Calculated properties

GeSi alloy (Si fraction: 10%, dopant: Ga, doping level: 10^19.55/cm³, growth temperature: 650 °C); VASP (PBEsol); log₁₀(p/cm⁻³): 19.56; acceptor transition level relative to the VBM: 0.0107 eV; dopant supersaturation: -0.619 eV
In2GaAs3 (space group I-4m2, no. 119), (116) surface plane; r2SCAN+rVV10; semilocal EA: 4.60 eV; semi-local DFT ionization potential (IP): 5.01 eV
Si: silicon with 1 C, 1 F and 1 H added, and 2 Si removed, structure a05527; our DFT code (PBEsol); energy relative to the starting structure: -0.18 eV
LaYNi3 (space group R-3m, no. 166); DFT (PBE); maximum local magnetic moment: 0.21 Bohr magnetons; saturation magnetic polarisation Js: 0.00 T; abs(P(EF)): 0.0 %; energetic preference for ferromagnetism over the lowest-lying alternative ordering: 0.0 meV per magnetic atom
HgCl2 (space group P-3m1, no. 164); rev-vdW-DF2; ΔHf: -0.70 eV atom⁻¹ [experiment: HgCl2 (orthorhombic, Pnma): formation enthalpy = -224.3 kJ/mol]
Cs2Cu4O3 (space group C2/m); HSE06 hybrid DFT; calculated direct gap Eg^dir: 2.21 eV
ThAuSi (space group P-6m2, no. 187), (11-22) surface plane; r2SCAN meta-GGA; γ_surf: 1.40 J/m^2
TlYS2 (space group P63/mmc); r2SCAN+rVV10; total magnetic moment per atom: 0.00 μB/atom
CuBe (B2) at Be richness 0.8; Quantum ESPRESSO (PBE, unrelaxed); fractional area of the dominant facet family: 49.6 %; averaged work function: 4.65 eV; scatter in the work function φ: 274 meV
MgGeS3 (space group Cc, no. 9); r2SCAN meta-GGA; mass per unit volume: 2.86 g cm⁻³; energy relative to competing phases: 64 meV per atom; E_coh: 3.77 eV atom⁻¹
HfN/HfO2/SiO2 stack (t_HfO2 = 2.5 nm, t_SiO2 = 0.4 nm) with 2 cap-plane Al and 2 oxygen-plane N atoms; PBEsol interface line-up with HSE06 oxide band edges; effective work function of the gate electrode (Φm,eff): 5.12 eV
SiGe alloy (Ge fraction: 8%, dopant: Ga, doping level: 10^19.5/cm³, growth temperature: 900 °C); our DFT code (r2SCAN); log₁₀(p/cm⁻³): 19.50; acceptor transition level relative to the VBM: 0.0373 eV; dopant supersaturation: -0.298 eV
KAlSbH (space group P3m1, no. 156); r2SCAN+rVV10; cell volume per atom: 24.6 A^3/atom
MgCoGe (space group P4/nmm); r2SCAN meta-GGA; cell volume per atom: 15.1 A^3/atom
SmCu2Si2 (space group I4/mmm); DFT (PBEsol); ΔHf: -0.66 eV atom⁻¹
YbCuBi (space group P63mc), (10-12) surface; r2SCAN+rVV10; γ_surf: 0.90 J/m^2
LaIrSn (space group P-62m, no. 189), (10-10) surface plane; PET-MAD, on a structure that it relaxed and DFT didn't; MLIP adsorption energy E_ads of C at the MLIP-relaxed geometry: 2.06 eV
Hf3PtGa5 (space group P-62m, no. 189); r2SCAN meta-GGA; calculated bandgap energy: 0.00 eV
Lu2Pt (space group P-3m1); r2SCAN meta-GGA; mass per unit volume: 10.92 g cm⁻³; E_coh: 5.56 eV atom⁻¹; density of states at the Fermi energy: 0.491 per eV per atom
CsGaS2-mC16; r2SCAN+rVV10; ΔHf: -1.26 eV atom⁻¹
AlN (space group F-43m), (110) surface; r2SCAN+rVV10; IP: 5.85 eV [experiment: AlN (P63mc): ionisation energy = 9.5 eV (air-exposed epitaxial film, unchanged after sputter and anneal, synchrotron ARUPS)]
RbGaO (space group I-4m2, no. 119); r2SCAN meta-GGA; cell volume per atom: 24.6 A^3/atom
Ta3BSe (space group Cmcm, no. 63), (010) surface plane; r2SCAN+rVV10; γ_surf: 0.26 J/m^2
BN (cubic, dopant Be, dopant density 10^20/cm³, growth temp. 1700 °C, anion share 1); VASP (PBEsol with hybrid band edges); log₁₀(p/cm⁻³): 16.69; log10 of the number of compensating elementary charges per cm³: 19; dopant supersaturation: 0.952 eV
BaCuSb (space group P63/mmc); r2SCAN meta-GGA; mass per unit volume: 6.11 g cm⁻³; energy relative to competing phases: -26 meV per atom; E_coh: 3.67 eV atom⁻¹; density of states at the Fermi energy: 0.05 per eV per atom
Rb2CaHf11N16 (space group P-3m1, no. 164); r2SCAN meta-GGA; total magnetic moment per atom: 0.00 μB/atom
alpha-BiB3O6; an optimally tuned hybrid (PBE-based); tuned short-range Fock exchange fraction α: 28.7 %; spread of the Wannier function used for tuning: 0.91 Å²
MgF2 (space group P-31m, no. 162); r2SCAN meta-GGA; compression modulus: 101 GPa [experiment: MgF2 (P42/mnm): bulk modulus = 101.9 GPa (298 K, ultrasonic pulse superposition)]
C-face 3C-SiC(111) terminated with 2/3 H and 1/3 Cl; VASP (HSE06); ionization energy: 6.10 eV; electron affinity χ: 3.85 eV
HfZrO2 (space group P-6, no. 174); r2SCAN meta-GGA; mass per unit volume: 9.93 g cm⁻³; energy relative to competing phases: 48 meV per atom; E_coh: 7.27 eV atom⁻¹
HO–Si(O)(O)–S–Si–SH dimer on a surface strained by +0.5%; VASP (PBE, initial state); shift of the oxygen 1s core level: -0.75 eV; shift in 2p binding energy of the Si atom on the right: 0.94 eV
C-doped Al13Ga23N36; VASP (PBE+U); energy level above the valence-band maximum (VBM): 1.157 eV; nonradiative hole capture barrier: 0.343 eV; DLTS T_max: 558 K